DFT results

beta-quartz O₂Si, +3% [11̄00] uniaxial strain
functional: r²SCAN
lattice constant a: 5.172 Å
lattice constant c: 5.454 Å
density: 2.409 g/cm³
mean distance to the nearest neighbour: 1.612 Å
shortest distance from O to its first shell of neighbours: 1.608 Å
longest distance from O to its first shell of neighbours: 1.615 Å
measured: unstrained O2Si (high quartz (hexagonal), P6222): a = 5.01, c = 5.47 Å (high-temperature form); unstrained O2Si (β-quartz, P6222): density 2.533 g/cm³

AlB3N4 in P-6m2
functional: PBE+D3(BJ)
lattice constant a: 2.705 Å
lattice constant c: 13.55 Å
density: 2.233 g/cm³
mean distance to the nearest neighbour: 1.562 Å

Hf2TiS6 in P-3m1, +0.8% biaxial strain in the (0001) plane
functional: PBE+D3(BJ)
lattice constant a: 3.558 Å
lattice constant c: 16.97 Å
density: 5.330 g/cm³
mean distance to the nearest neighbour: 2.503 Å
shortest distance from Ti to its first shell of neighbours: 2.455 Å
longest distance from Ti to its first shell of neighbours: 2.455 Å

Bi₂HfSb₄Sr in P4/mmm, (001) biaxial strain, ε = +3%
functional: GGA-PBEsol
lattice constant a: 5.332 Å
lattice constant c: 7.810 Å
density: 8.759 g/cm³
mean distance to the nearest neighbour: 3.239 Å
shortest distance from Sr to its first shell of neighbours: 3.454 Å
longest distance from Sr to its first shell of neighbours: 3.905 Å

HfTa3C4 in Pm-3m, +2% biaxial strain in the (111) plane
functional: GGA-PBE
lattice constant a: 4.554 Å
density: 13.54 g/cm³
mean distance to the nearest neighbour: 2.277 Å
shortest distance from Hf to its first shell of neighbours: 2.277 Å
longest distance from Hf to its first shell of neighbours: 2.277 Å
strain normal to the (111) plane: -1.330 %

wurtzite OZn in P6₃mc, -1.5% [0001] uniaxial strain
functional: GGA-PBEsol
lattice constant a: 3.248 Å
lattice constant c: 5.139 Å
density: 5.755 g/cm³
mean distance to the nearest neighbour: 1.967 Å
shortest distance from Zn to its first shell of neighbours: 1.967 Å
longest distance from Zn to its first shell of neighbours: 1.975 Å
measured: unstrained OZn (P63mc): a = 3.24, c = 5.19 Å; unstrained OZn (hexagonal, P63mc): density 5606 kg/m³ (293 K)

AlCu in P1̄, +2% [001] uniaxial strain
functional: r²SCAN
lattice constant a: 4.054 Å
lattice constant b: 6.305 Å
lattice constant c: 6.459 Å
density: 5.443 g/cm³
mean distance to the nearest neighbour: 2.459 Å
shortest distance from Al to its first shell of neighbours: 2.404 Å
measured: unstrained AlCu (body-centered orthorhombic): density 5.13 g/cm³

Sn3ZnO4 in Pmm2, +2% biaxial strain in the (001) plane
functional: PBE+D3(BJ)
lattice constant a: 3.888 Å
lattice constant b: 7.922 Å
lattice constant c: 4.628 Å
density: 5.655 g/cm³
mean distance to the nearest neighbour: 2.136 Å
shortest distance from O to its first shell of neighbours: 2.017 Å

MnNi2TiO6 in R3
functional: GGA-PBEsol
lattice constant a: 4.905 Å
lattice constant c: 13.51 Å
density: 5.595 g/cm³
mean distance to the nearest neighbour: 1.888 Å

14H-SiC in P3m1
functional: r²SCAN
lattice constant a: 3.078 Å
lattice constant c: 35.23 Å
density: 3.225 g/cm³
mean distance to the nearest neighbour: 1.885 Å
shortest distance from Si to another atom: 1.884 Å
measured: a = 3.08, c = 35.277 Å (diffraction); SiC (4H, P63mc): density 3.2 g/cm³

AlC₂V in P3m1, -2% [0001] uniaxial strain
functional: GGA-PBEsol
lattice constant a: 3.361 Å
lattice constant c: 12.66 Å
density: 4.101 g/cm³
mean distance to the nearest neighbour: 1.963 Å
shortest distance from C to its first shell of neighbours: 1.884 Å
longest distance from C to its first shell of neighbours: 2.116 Å

RbK2MnO3 in C2/m
functional: PBE+U
lattice constant a: 7.228 Å
lattice constant b: 11.18 Å
lattice constant c: 6.921 Å
β of the conventional cell: 101.5 °